Simulation summary

Calculations on orthorhombic SrCaTiO4 (No. 63) (with the lattice vectors of SrCaGeO4) with GGA-PBEsol (remark: doubtful) yield a hole mass (harmonic mean over directions) of 1.335 m_e.
Calculations on tetragonal Pt3PdCo4 (No. 99) (nonmagnetic calculation) with HSEsol yield a density of states within about 0.2 eV of the Fermi level of 0.773 states/eV per atom.
Calculations on monoclinic CrRh2 (No. 8) with MACE-MPA-0 (machine-learned potential) yield an energy of formation of -0.05 eV/atom.
With HSE, we obtain for In2S3 (Cc) (-1.5% uniaxial strain along [010]) a theoretical smallest direct gap of 2.739 eV, a hole mass (harmonic mean over directions) of 1.059 m_e, an energy relative to the unstrained cell of 0.427 meV/atom and a uniaxial stress, positive in tension of -0.303 GPa. Experiment gives unstrained In2S3 (β, tetragonal, spinel type, I41/amd) a smallest direct gap of 2.03 eV.
With r²SCAN+D3(BJ), we obtain for triclinic C4H6O2S2 (No. 2) (remark: doubtful: two programs disagree under rVV10) a lattice constant a of 5.201 Å. Measurements on it find a = 5.291, b = 5.784, c = 10.625 Å (single crystal, 153 K, single-crystal X-ray diffraction, on the paper's own axes).
Calculations on tetragonal Pt5NiZn4 (No. 123) with TASK yield a net moment of 0.13 μB/atom.
With r²SCAN, we obtain for rhombohedral Mg2MoInO6 (No. 146) an energy of formation of -2.39 eV/atom.
With optB88-vdW, we obtain for orthorhombic Ge7C (No. 25) (biaxially strained by +2% in the (010) plane) a density of states within about 0.2 eV of the Fermi level of 0.075 states/eV per atom.
With TPSS, we obtain for monoclinic Mg2Zn2SiGeO8 (No. 8) a theoretical smallest direct gap of 2.328 eV.
With LDA, we obtain for cubic Y3GaO (No. 221) an energy of formation of -1.68 eV/atom.
Calculations on orthorhombic NaAuSe (No. 63) with BEEF-vdW (remark: without LO-TO splitting) yield a top optical phonon of 216 cm-1.
With GGA-PBEsol, we obtain for AgAuIn4 (Amm2) a volume of 22.3 Å³/atom.
With PET-OMat-S (machine-learned potential), we obtain for FeNiAg2 (P4mm) an energy of formation of 0.16 eV/atom.
Calculations on Mg5Y (P4/mmm) with optPBE-vdW yield a reflectance at 589 nm of 75.50 %, a refractive index at 589 nm of 2.114, an extinction coefficient at 589 nm of 4.981, a refractive index at 193 nm of 0.308 and an extinction coefficient at 193 nm of 1.411.
With SevenNet-l3i5+D3(BJ) (machine-learned potential), we obtain for tetragonal Na2H4InO4F (No. 129) an elastic constant C44 of 16.89 GPa, a Poisson's ratio (Hill average) of 0.330, a longitudinal speed of sound in a polycrystal of 4.121 km/s, a transverse speed of sound in a polycrystal of 2.078 km/s and an elastic Debye temperature of 299.7 K.
Calculations on rhombohedral PbHg4SSe4 (No. 160) with GGA-PBEsol yield a density of states within about 0.2 eV of the Fermi level of 0.333 states/eV per atom.